MACE-MPA-0+D3(BJ) (machine-learned potential) predicts that ScNbO4 (P-4m2) (remark: without LO-TO splitting) has a highest Γ-point phonon frequency of 632 cm^-1. PET-MAD-S 1.6 (machine-learned potential) predicts that ordered Hf0.5Zr0.5 (Cm) has an average volume per atom of 23.1 Å³/atom. PET-OMat-S (machine-learned potential) predicts that MnZn3SeTe3 (Amm2) (at 4 GPa) has an average volume per atom of 26.4 Å³/atom. DFT-PBE predicts that PrCo2C2 (Fddd) has an average volume per atom of 11.9 Å³/atom. optB86b-vdW predicts that Zn3HgSSe2Te (Pm) has an average volume per atom of 25.2 Å³/atom. GFN1-xTB (tight binding) predicts that TiO2 (P3221) has an average volume per atom of 17.0 Å³/atom. Experiment gives TiO2 (P42/mnm) a volume of 10.40 Å³/atom (diffraction). SevenNet-l3i5+D3(BJ) (machine-learned potential) gives ScAlO3 (Cm) ((100) biaxial strain, ε = +2%) an average volume per atom of 11.3 Å³/atom. As measured, unstrained ScAlO3 (Pnma) has a volume of 9.30 Å³/atom (293 K, diffraction). LAK gives Sr2InTaO6 (I4/m) (remark: doubtful: it includes the strain energy of another functional's geometry) an E − E(C2/m) of 3.61 meV/atom.